First-principles data

1T-HfSe2 in P-3m1 by HSEsol → calculated smallest direct gap 2.090 eV; vs experiment: smallest direct gap 2.02 eV (1T, reflectivity)
tetragonal HfSc2CaO6 in #123 by HSEsol → calculated smallest direct gap 2.978 eV